At the r2SCAN+U, with HSE06's ε∞ level, Ba2Mo3O10 in C2/m, no. 12 shows a static ε_r of 40.6.

At the r2SCAN meta-GGA level, Rb2LiAlF6 in Fm-3m, no. 225 shows a V/N of 13.2 A^3/atom.

At the r2SCAN meta-GGA level, Pd13Te2 in C2/m, no. 12 shows a bulk modulus B_0 of 165 GPa.

At the derived from the Boltzmann equation for a metal (on r2SCAN's electron-phonon coupling, with PBEsol's spin-orbit correction) level, Sc5Hf3N8 in R-3m shows a phonon-limited resistivity–density product at 300 K of 81.0 μΩ cm g/cm³.

According to r2SCAN+rVV10, Hf3Ni3Sb4 in I-43d, no. 220 has a net magnetic moment μ of 0.00 μ_B/atom.

According to r2SCAN+rVV10, HfGeO4 in I41/amd has a bulk modulus B_0 of 227 GPa. Experimentally, HfGeO4 (I41/a) has a bulk modulus of 242 GPa.

At the r2SCAN meta-GGA level, Sc8RuAg2(010) in C2/m, no. 12 shows a surface energy γ of 1.23 J/m².

At the r2SCAN+rVV10 level, elemental bismuth-I(02-21) shows a surface energy γ of 0.43 J/m². In experiments on Bi (phase not stated), the mean surface energy is 0.5 J/m² (513 K).

At the Boltzmann equation in r2SCAN+U, with Ca's mass set to 92.9 level, CaMg30VO32 in P4/mmm (temperature: 300, mass of: Ca, mass: 92.9) (remark: without scattering by spins) shows a Tr(κ_ph)/3 at T = 300 K from the phonon Boltzmann equation at the r2SCAN+U level, with one atomic species assigned a different mass of 23.94 W/m·K, a phonon thermal conductivity κ_ph in the best heat-conducting direction at 300 K with the mass of one atomic species altered (Boltzmann transport, r2SCAN with a Hubbard U correction) of 24.09 W/m·K, a lowest directional κ_L at 300 K (r2SCAN+U, phonon BTE, one element's mass altered) of 23.64 W/m·K, a κ_L,max/κ_L,min at 300 K with the mass of one element modified (r²SCAN+U, BTE) of 1.02, a directionally averaged lattice thermal conductivity of the isotopically pure crystal at 300 K from the Boltzmann transport equation using r²SCAN+U, with an altered atomic mass for one element of 24.83 W/m·K and a r²SCAN+U phonon BTE thermal conductivity in the a direction at 300 K with a modified mass for one atomic species of 24.09 W/m·K.

According to r2SCAN+U, CrTi2O5 in P-1, no. 2 has a formation energy from the elements of -2.97 eV/atom.

According to r2SCAN meta-GGA, CaB2O4 in Pbcn has a V/N of 11.0 A^3/atom. In experiments on CaB2O4 (Pbcn), the volume is 10.98 Å³/atom (diffraction).

According to Meep, on r2SCAN, Y4ZnGa3 in Pmm2, no. 25 has a wire-grid PER at 365 nm of 18.6 dB and a transmission of the wire grid at 365 nm of 65 %.

At the HSE06, on the structure from r2SCANh level, CuTaO3 in C2/m, no. 12 shows an ε_∞ (HSE06) of 4.25.

According to Meep, on r2SCAN, MnIr2 in Immm, no. 71 has a dense L/S contrast of the mask of 92.8 % and a reticle-induced offset in best focus between two pitches of 12.6 nm.

According to r2SCAN+rVV10, the (20-21) facet of RbAlF4 (rubidium tetrafluoroaluminate) in P-62m, no. 189 has a surface energy γ of 0.58 J/m².

At the r2SCAN+rVV10 level, Ca2CdSe3 in Cc, no. 9 shows a formation energy from the elements of -1.55 eV/atom.

At the GGA-PBEsol level, the (101) surface of ZrTi2Sb in Cmcm shows a work function of 3.59 eV.

According to HSE06 hybrid DFT, Tl2Hg5Te8 in I-4m2, no. 119 (temperature: 300) has a four-phonon scattering rate normalized to the total rate for heat-carrying phonons at 300 K (BTE at the HSE06 level) of 31.6 % and a phonon MFP at 50% of cumulative κ_L at 300 K from the HSE06 Boltzmann transport equation of 53.0 nm.

According to r2SCAN meta-GGA, KNa8Tl4 in I4/mmm, no. 139 has a V/N of 32.2 A^3/atom.

At the r2SCAN+rVV10 level, Zn2SiO4 in I-42d shows a formation energy from the elements of -2.28 eV/atom. In the lab, Zn2SiO4 (R-3) shows a formation enthalpy of -1636.7 kJ/mol (298 K).

According to r2SCAN meta-GGA, Sc5Ni2Bi in I4/mcm, no. 140 has a V/N of 20.7 A^3/atom.

According to r2SCAN meta-GGA, K2SiAs2 in Ibam, no. 72 has a maximum directional lattice thermal conductivity at 300 K from the Boltzmann transport equation with r2SCAN of 2.80 W/m·K.

According to HSE06 hybrid DFT, CeSiBO5 in P31 (remark: the magnetic order is undecided) has a maximum local moment m_max of 0.95 Bohr magnetons and a spontaneous magnetization of 0.13 T.

According to r2SCAN meta-GGA, the (10-10) surface of Ca2Zn3Al6 in P-62m has a surface energy γ of 1.10 J/m².